DFT results

With PBEsol+D3(BJ), we obtain for zinc-blende indium monophosphide [F-43m] a volume of 25 Å³ per atom. As measured, it has a volume of 25.03 Å³/atom (diffraction).